DFT results

Within DFT-LDA, orthorhombic Sr2HfTiO6 (#38) ([001], [100] shear strain component = +3.6%) (remark: doubtful) is found to have a hole effective mass (harmonic mean over directions) of 1.335 m₀.
Within DFT (r2SCAN), orthorhombic Ni2GeTi (#59) (remark: doubtful: it includes the strain energy of another functional's geometry) is found to have a formation energy of -0.51 eV atom⁻¹.
Within DFT-LDA, fluorite CdF2 (#225) (ε_biax = +0.8% in the (111) plane) is found to have a V/N of 12.4 Å^3/atom. In experiments on unstrained CdF2 (Fm-3m), the volume is 13.03 Å³/atom (diffraction).
Within DFT (PBEsol), rhombohedral Zr3Si3N8 (#146) (+2.4% (0001) biaxial strain, out-of-plane dimension fixed) is found to have a mean nearest-neighbour distance of 1.820 Å, a minimum first-shell coordination distance d_min of Si of 1.725 Å and a distance from silicon to the furthest atom in its first coordination sphere of 1.854 Å.
Within DFT (PBE), a two-dimensional structure of MoReS4 (remark: without LO-TO splitting) is found to have a highest optical phonon frequency at Γ of 411 1/cm.
tetragonal BaHfZn2 (#123) (uniaxially strained by +2% along [110]) was studied in DFT-LDA, where its density of states within about 0.2 eV of the Fermi energy equals 0.677 states/eV per atom.
Within DFT (PBEsol), orthorhombic Ag2CuSn (#31) (ε_biax = +0.8% in the (100) plane) is found to have a length of lattice vector a of 4.561 Å, a lattice parameter b of 5.016 Å, a unit-cell edge length c of 5.905 Å, a density of 9.785 g/cc, a mean nearest-neighbour distance of 2.809 Å and a minimum first-shell coordination distance d_min of Cu of 2.805 Å.
A two-dimensional structure of ZrS2 (+1.5% equibiaxial in-plane strain) was studied in WC, where its ionisation energy equals 6.90 eV.